Simulation summary

Q: What does DFT (PBEsol) give for Ca₂Cu₂PAs (P-6m2) (+0.8% [1-100] uniaxial strain)?
A: The volume is 19 Å³ per atom.

Task: estimate the GFN1-xTB (tight binding) result for wurtzite boron monophosphide (P6₃mc) (+3% [11-20] uniaxial strain).
Answer: volume 12 Å³ per atom
Experimentally, unstrained BP (F-43m) has a volume of 11.68 Å³/atom (diffraction).

Task: estimate the MS0 result for K₂OsO₂Br₄ (I4/mmm).
Answer: volume 28 Å³ per atom

Q: What does BLYP give for BaLaZn₄ (P6/mmm)?
A: The volume is 27 Å³ per atom.

Task: estimate the r2SCAN+SOC result for YPdHgGe2 (I-4m2).
Answer: volume 20 Å³ per atom

Q: What does r2SCAN+rVV10 give for 1T-VS2 (P-3m1)?
A: The volume is 18 Å³ per atom.

Q: What does r2SCAN meta-GGA give for In₅P₄Sb (Imm2) (biaxial ε∥ = -2.4%, (100) plane)?
A: The volume is 27 Å³ per atom.

Task: estimate the BEEF-vdW result for YTiSi (P4/nmm).
Answer: volume 20 Å³ per atom

Task: estimate the DFT (PBEsol) result for Au2Zn (I4/mmm).
Answer: volume 16 Å³ per atom

Task: estimate the optB88-vdW result for NiAs-type SnCu.
Answer: volume 20 Å³ per atom
When SnCu (P63/mmc) is measured, the volume is 19.33 Å³/atom (diffraction).

Q: What does DFT (PBEsol) give for Cs₂RbPF₆ (Fm-3m)?
A: The volume is 20 Å³ per atom.

Q: What does PBEsol+D3 give for Cs₃Ag₃P₂ (R-3m)?
A: The volume is 29 Å³ per atom.

Q: What does DFT (PBEsol) give for Pb₃SnTe₄ (P4/mmm)?
A: The volume is 33 Å³ per atom.

Task: estimate the PET-OMat-S (machine-learned potential) result for SrMgAuGe2 (I-4m2).
Answer: volume 22 Å³ per atom

Task: estimate the r2SCAN meta-GGA result for Cs₂SnCl₃I (I4mm).
Answer: volume 41 Å³ per atom

Q: What does DFT (PBEsol) give for Sc₅GaN₆ (P2/m)?
A: The volume is 11 Å³ per atom.